{"compound": "silver indium telluride", "space_group": "P-4m2", "measured": "AgInTe2 (I-42d): volume = 33.02 Å³/atom (diffraction)", "method": "DFT-PBEsol", "cell volume per atom [Å3/atom]": 33.0}
{"compound": "SnPb5S6", "space_group": "P2/m", "method": "DFT-PBEsol", "cell volume per atom [Å3/atom]": 25.4}
{"compound": "lithium orthovanadate", "space_group": "I4/mmm", "measured": "Li3VO4 (Pmn21): volume = 10.65 Å³/atom (diffraction)", "method": "PET-OMat-S (machine-learned potential)", "cell volume per atom [Å3/atom]": 8.5}
{"compound": "thiourea (CH4N2S) phase VI", "system": "external pressure of 1 GPa", "method": "PET-OMat-S+D3(BJ) (machine-learned potential)", "cell volume per atom [Å3/atom]": 9.7}
{"compound": "MnCo", "space_group": "Pm-3m", "method": "MEAM (force field)", "cell volume per atom [Å3/atom]": 11.4}
{"compound": "Ni4InSn2Sb", "space_group": "I4/mmm", "method": "DFT (LDA)", "cell volume per atom [Å3/atom]": 16.8}
{"compound": "CsAgC2", "space_group": "P42/mmc", "method": "DFT (LDA)", "cell volume per atom [Å3/atom]": 27.2}
{"compound": "LiAlSiGeO6", "space_group": "P2", "system": "(010) biaxial strain, ε = +1%", "method": "DFT-r2SCAN", "cell volume per atom [Å3/atom]": 13.9}
{"compound": "MnGeSe4", "space_group": "P2/m", "system": "NM calculation", "method": "rev-vdW-DF2", "cell volume per atom [Å3/atom]": 20.7}
{"compound": "Ni2AgCu6Sn3", "space_group": "Imm2", "system": "external pressure of 20 GPa", "method": "DFT-r2SCAN", "cell volume per atom [Å3/atom]": 12.7}
{"compound": "Hf3Pt2CoAl3", "space_group": "P-62m", "method": "DFT-r2SCAN", "cell volume per atom [Å3/atom]": 16.7}
{"compound": "SrMnIn3", "space_group": "Pm-3m", "system": "uniaxial [001] strain of -1%", "method": "DFT (LDA)", "cell volume per atom [Å3/atom]": 24.3}
{"compound": "TiTaNbMo6", "space_group": "P312", "method": "DFT-r2SCAN", "cell volume per atom [Å3/atom]": 16.2}
{"compound": "Mo2NiPt", "space_group": "Pmm2", "system": "external pressure of 2 GPa", "method": "DFT-r2SCAN", "cell volume per atom [Å3/atom]": 14.0}
{"compound": "monoclinic CBr4", "space_group": "C2/c", "measured": "volume = 31.88 Å³/atom (diffraction)", "method": "rev-vdW-DF2", "cell volume per atom [Å3/atom]": 29.9}
{"compound": "potassium tetratitanate", "space_group": "C2/m", "method": "DFT-HSE06", "cell volume per atom [Å3/atom]": 13.4}